DFT results

crystal & symmetry & case & theory & average volume per atom [Å³/atom] & experiment \\
\hline
In2AlPSb2 & Imm2 & - & GGA-PBE & 31 & - \\
Pt2Al3 & P63/mmc & - & GGA-PBE & 17 & - \\
CuAuRe2O8 & I-4 & - & MACE-MPA-0+D3(BJ) (machine-learned potential) & 14 & - \\
Ag3AuS2 & Ibam & - & GGA-PBEsol & 21 & Ag3AuS2 (P4132): volume 19.13 Å³/atom (diffraction) \\
AuCuSn8 & C222 & -1% uniaxial strain along [100] & GGA-PBEsol & 24 & - \\
S & Pmma & - & PET-MAD-S 1.6 (machine-learned potential) & 20 & S (Fddd): volume 25.32 Å³/atom (diffraction) \\
HfVO4 & I-4m2 & - & PET-OMat-S (machine-learned potential) & 13 & - \\
Co4B3 & C2/c & +1% uniaxial strain along [001] & PET-OMat-S (machine-learned potential) & 8 & - \\
Zr3Si3N8 & R3 & - & PET-OMat-S (machine-learned potential) & 12 & - \\
CsNO & Amm2 & - & PBEsol+D3(BJ) & 19 & - \\
B33 ZrNi & Cmcm & at 10 GPa & GGA-PBEsol & 15 & ZrNi (Cmcm) at ambient pressure: volume 16.65 Å³/atom (diffraction) \\
BiSbCr2O6 & R3 & - & PET-OMat-S (machine-learned potential) & 13 & - \\
Cu2AlSb & Pmn21 & - & PET-OMat-S (machine-learned potential) & 17 & - \\
CdI2-type palladium ditelluride & - & under an applied pressure of 2 GPa & LAK & 26 & PdTe2 (P-3m1) at ambient pressure: volume 23.90 Å³/atom (113 K, diffraction) \\
TaPF & P3m1 & - & DFT-LDA & 15 & - \\
CuBiBr2I2 & P2/m & at 1.5 GPa & PET-OMAD-S+D3(BJ) (machine-learned potential) & 28 & - \\